Formula  Space group  System  Method  Remark  Atomic volume [Å³/atom]  experiment
zircon-type LuPO<sub>4</sub>  -  -3% uniaxial strain along [001]  r²SCAN+D4  -  11.2  unstrained LuPO4 (I41/amd): volume 11.40 Å³/atom (diffraction)
LaPdSi  P-6m2  -2.4% uniaxial strain along [1-100]  DFT (r2SCAN)  -  22.4  -
Ag2Ga2SSe3  R3m  -  rVV10  -  23.9  -
SrAlF<sub>6</sub>  Fm-3m, No. 225  +3.6% biaxial strain in the (001) plane  OFR2  -  19.6  -
BaZnGa  P-6m2  -  vdW-DF3-opt1  -  27.4  -
CoWMo<sub>6</sub>  C2/m, No. 12  -  r²SCAN+rVV10  not the ground state  15.1  -
Cu3Au-type MnNi<sub>3</sub>  -  +2% uniaxial strain along [001]  PET-OMat-S (machine-learned potential)  -  11.3  unstrained MnNi3 (Pm-3m): volume 11.60 Å³/atom (diffraction)
ZrIr<sub>2</sub>Cu  P4/mmm, No. 123  -  BEEF-vdW  -  15.5  -
ordered Ga<sub>0.75</sub>Al<sub>0.25</sub>As  P3m1, No. 156  -  hybrid DFT (HSE06)  -  22.9  -
BaNiSn<sub>3</sub>  I4mm, No. 107  +1% biaxial strain in the (001) plane  hybrid DFT (HSE06)  -  25.7  -
ordered InAs<sub>0.2</sub>Sb<sub>0.8</sub>  R3m, No. 160  -  DFT (r2SCAN)  -  33.9  -
VAgAl<sub>2</sub>  P4/mmm, No. 123  -  DFT (r2SCAN)  -  15.1  -
Pd2Cd3  P-3m1  -  MACE-MPA-0 (machine-learned potential)  -  20.6  -
FeNi4  Immm  -1.5% biaxial strain in the (100) plane  hybrid DFT (HSE06)  -  11.1  -
Ti<sub>5</sub>In  P4/mmm, No. 123  -  N12  -  17.4  -
K2NiF4-type Sr<sub>2</sub>VO<sub>4</sub>  -  +1% biaxial strain in the (001) plane  rMS-RPBEl  -  13.7  unstrained Sr2VO4 (I4/mmm): volume 13.22 Å³/atom (diffraction)
TiNH  F-43m, No. 216  -  SevenNet-0 (machine-learned potential)  -  8.5  -
ordered InP<sub>0.5</sub>As<sub>0.5</sub>  C2/m, No. 12  -  hybrid DFT (HSE06)  -  21.7  -
ordered Sn<sub>0.3</sub>Ge<sub>0.6</sub>Si<sub>0.1</sub>  R3m, No. 160  -  vdW-DF2  -  29.9  -
Rb<sub>2</sub>NaZnF<sub>6</sub>  Fm-3m, No. 225  -  PET-MAD-S 1.6 (machine-learned potential)  -  14.8  -
YCu  Pm-3m, No. 221  -  DFT-PBEsol  -  20.1  -
ordered CaSe<sub>0.5</sub>Te<sub>0.5</sub>  P4/mmm, No. 123  -  DFT (r2SCAN)  -  29.4  -
HfCoP  P-6m2, No. 187  -  HISS+SOC  -  13.9  -
Ga2Al2In3P7  Imm2  -  hybrid DFT (HSE06)  -  22.5  -
Ti<sub>2</sub>Fe  Cmcm, No. 63  -  MACE-MPA-0 (machine-learned potential)  -  14.0  -
ZrTaAu  P4/nmm, No. 129  -  r²SCAN+SOC  -  19.2  -
WAlO<sub>4</sub>  P2<sub>1</sub>/c, No. 14  -  BEEF-vdW  -  10.5  WAlO4 (C2/m): volume 9.78 Å³/atom (diffraction)
ordered Al<sub>0.25</sub>In<sub>0.75</sub>P<sub>0.75</sub>As<sub>0.25</sub>  Pm, No. 6  -  DFT (LDA)  -  24.0  -
WMoIrCu  Pmmm, No. 47  -  r²SCAN+rVV10  -  14.2  -
NbRhCo<sub>2</sub>  P4/mmm, No. 123  -  hybrid DFT (HSE06)  -  12.5  -
rhombohedral Sb<sub>2</sub>Te<sub>3</sub>  R-3m, No. 166  +0.8% uniaxial strain along [1-100]  r²SCAN+D3(BJ)  -  32.8  unstrained Sb2Te3 (R-3m): volume 31.97 Å³/atom (302 K, diffraction)
rock-salt AlN  -  -  DFT-PBEsol  -  8.3  AlN (P63mc): volume 10.43 Å³/atom (diffraction)